crystal  space group  case  experimental value  method  remark  result
CuGaMn$_2$(110) slab  P4/mmm  -  -  DFT-r2SCAN  -  work function φ 4.05 eV
F$_2$OPt  Cmc2$_1$  -  -  r2SCAN+rVV10  -  volume 11.7 Å³ per atom
MoCrB2  I41md  -  -  DFT-r2SCAN  -  volume 9.4 Å³ per atom
CoLa$_2$Sn$_4$  Amm2  -  -  DFT-r2SCAN  -  ρ$_{calc}$ 7.25 g/cm³; E$_{compound}$ − E$_{competing}$ phases 6 meV atom⁻¹; cohesive energy of the solid 4.28 eV atom⁻¹; electronic density of states at the Fermi level N(E$_F$) 0.40 per eV per atom
Ga$_2$O$_2$Zn  Pbca  -  -  DFT-r2SCAN  -  ρ$_{calc}$ 4.83 g/cm³; E$_{compound}$ − E$_{competing}$ phases 189 meV atom⁻¹; cohesive energy of the solid 3.79 eV atom⁻¹
RaFe$_2$O$_3$(OH)$_2$·9H$_2$O  P$\bar{1}$  -  -  r2SCAN+U+rVV10  -  ΔE$_f$ -1.27 eV atom⁻¹
LiFeGeO4  C2221  -  -  r2SCAN+U  -  magnetization M 0.00 μ_B/atom
MgTiNb2  Fm-3m  -  -  DFT-r2SCAN  -  ΔE$_f$ 0.34 eV atom⁻¹
MgSc$_4$Si$_2$  Pbcm  -  -  DFT-r2SCAN  -  ΔE$_f$ -0.58 eV atom⁻¹
Ni$_2$O$_5$PdSn  Cm  -  -  r2SCAN+U+rVV10  -  volume 12.3 Å³ per atom
Bi$_2$S$_2$Te  Pnma  -  -  r2SCAN+rVV10  -  magnetization M 0.00 μ_B/atom
C$_2$Ni$_2$Y  Pm  -  -  DFT-r2SCAN  the magnetic order is undecided  site magnetic moment (max.) 0.89 μB; saturation magnetization 0.11 T; abs((N_↑ − N_↓)/(N_↑ + N_↓)) at E$_F$ 27 %; E(lowest non-FM order) − E(FM) 0.0 meV per magnetic atom
FrHgSb(11$\bar{2}$4) slab  P6$_3$/mmc  -  -  r2SCAN+rVV10  -  ionisation energy 3.64 eV
BaFe$_3$MnO$_8$Sc  P3  -  -  r2SCAN+U  -  volume 13.1 Å³ per atom
AcBaIrLiO$_6$  F$\bar{4}$3m  -  -  DFT-r2SCAN  -  saturation magnetization 0.00 T
F$_5$Mn$_2$  P$\bar{1}$  -  -  r2SCAN+U  -  site magnetic moment (max.) 4.11 μB; saturation magnetization 0.00 T; E(lowest non-FM order) − E(FM) -4 meV per magnetic atom
Au$_2$MoO$_6$Pt  P2$_1$/m  -  -  DFT-r2SCAN  -  magnetization M 0.00 μ_B/atom
Al$_8$FeMn$_2$  Cmcm  no spin  -  DFT-r2SCAN  -  ΔE$_f$ -0.14 eV atom⁻¹
orthorhombic CrO$_3$Y  -  -  -  DFT-HSE06  -  average altermagnetic spin splitting (HSE06) 0.022 eV
HfAl  P4/mmm  -  HfAl (Cmcm): formation enthalpy -79.79 kJ/mol (direct synthesis calorimetry)  the learned potential PET-MAD, at its own relaxed structure and not DFT's  -  equilibrium volume predicted by a machine-learned interatomic potential 18.42 Å³ per atom; formation energy from a machine learning potential at its own optimized geometries -0.419 eV atom⁻¹; MLIP energy above competing phases (MLIP-relaxed structures) 54 meV atom⁻¹
GeMn$_2$O$_5$  C2/c  -  -  r2SCAN+U  not an altermagnet  current spin polarization along the optimal direction 0.00 %; maximum altermagnetic spin splitting 0.00 eV; average altermagnetic spin splitting 0.000 eV
Mn$_3$S$_5$Zr  C2/m  -  -  r2SCAN+rVV10  -  volume 17.8 Å³ per atom
Ba$_2$CrO$_6$Ru  R$\bar{3}$m  -  -  DFT-r2SCAN  -  volume 13.5 Å³ per atom
AlGaInMnTi$_4$  Pmmm  -  -  DFT-r2SCAN  -  ρ$_{calc}$ 5.66 g/cm³; cohesive energy of the solid 4.17 eV atom⁻¹; electronic density of states at the Fermi level N(E$_F$) 0.647 per eV per atom
NiO  P63/mmc  -  NiO (Fm-3m): density 6.69 g/cm³ (293 K)  r2SCAN+U  -  ρ$_{calc}$ 6.75 g/cm³; E$_{compound}$ − E$_{competing}$ phases 28 meV atom⁻¹
Cu$_2$NiO$_5$W  P$\bar{1}$  -  -  r2SCAN+U  -  site magnetic moment (max.) 1.71 μB; saturation magnetization 0.00 T; E(lowest non-FM order) − E(FM) -1 meV per magnetic atom
Co$_3$Fe$_8$H$_2$O$_{16}$  Cm  -  -  r2SCAN+U  the magnetic order is undecided  site magnetic moment (max.) 3.99 μB; saturation magnetization 0.81 T; E(lowest non-FM order) − E(FM) -76 meV per magnetic atom
Al$_2$C  P$\bar{3}$  -  -  DFT-r2SCAN  -  volume 12.6 Å³ per atom
CaO$_{12}$Pd$_3$Ti$_4$  Im$\bar{3}$  -  -  DFT-r2SCAN  -  bulk modulus K 232 GPa
Mn3SiO8  Immm  -  -  r2SCAN+U  -  ΔE$_f$ -2.11 eV atom⁻¹
AlBa$_2$MgN$_3$  C2/c  -  -  DFT-r2SCAN  -  ΔE$_f$ -0.96 eV atom⁻¹
LaNiO$_2$  C2/m  -  -  r2SCAN+U  -  bulk modulus K 105 GPa